Computed values

According to rev-vdW-DF2, TaC (tantalum carbide) (space group P3m1, no. 156) has an electronic DOS in a window of about ±0.4 eV centered on the Fermi energy of 0.418 states/eV per atom. According to PBE+D3(BJ), Ti2SSe3 (space group P3m1, no. 156) has a G_Hill of 17.95 GPa, a Hill-averaged Young's modulus of 47.56 GPa, a C11 of 128.1 GPa, a C12 of 43.26 GPa, a C13 of 19.47 GPa and a C33 of 46.25 GPa. At the GGA-PBE level, Fe3P2O10 (space group C2/m, no. 12) (-1% uniaxial strain parallel to [100]) shows a net magnetization of 0.78 μB per atom. According to PBE+D3(BJ), InS (space group R3m) has an atomic volume of 26.2 Å³/atom. As measured, InS (Pnnm) has a volume of 23.29 Å³/atom (diffraction). At the MACE-MPA-0 (machine-learned potential) level, Ni2AuAlSb2 (space group R3m, no. 160) (under biaxial strain of -1.2% in the (0001) plane) shows an atomic volume of 18.1 Å³/atom. According to GGA-PBE, BaPbZr2O6 (space group P4/mmm) has a formation enthalpy of -2.86 eV per atom. According to r²SCAN, ZrW4N5 (space group I4/m, no. 87) has an atomic volume of 10.8 Å³/atom. According to GGA-PBE, In3Ga (space group Fm-3m) has an atomic volume of 26.3 Å³/atom. At the revPBE level, zinc-blende boron nitride shows a theoretical energy band gap of 4.53 eV. In the lab, it shows a band gap of 6.4 eV (zincblende, 300 K, indirect). According to PBE0@PBE, In2BP2As (space group Imm2, no. 44) has a theoretical energy band gap of 1.58 eV. At the revPBE+D3 level, wurtzite ZnSe (space group P63mc) shows a softest optical mode frequency at q = 0 (negative if unstable) of 46.17 cm-1. According to MACE-MPA-0 (machine-learned potential), TaTiO4 (space group P-421m, no. 113) has an incompressibility of 194 GPa. According to GGA-PBE, CuInO2 (copper indium oxide) (space group R3m, no. 160) (using the CuGaO2 cell parameters) has an avg. NN distance r_NN of 2.005 Å and an average In-site bond length (4 nearest neighbors) of 2.097 Å. At the PET-OMat-S+D3(BJ) (machine-learned potential) level, rhombohedral bismuth(III) selenide (under biaxial strain of +3% in the (0001) plane) shows a softest optical mode frequency at q = 0 (negative if unstable) of 40.71 cm-1. According to GGA-PBEsol, Ti5Cr2N7 (space group C2/m) (C2/m order with 33% unlike pairs) has a density ρ of 5.787 g cm⁻³, an avg. NN distance r_NN of 2.042 Å, a unit cell dimension a of 9.787 Å, a b-axis lattice constant of 2.959 Å, a length of lattice vector c of 8.800 Å and a lattice parameter β (conventional cell) of 96.36 deg. At the LDA (VWN) level, a nanosheet of SnVS4 shows a theoretical energy band gap of 0.00 eV.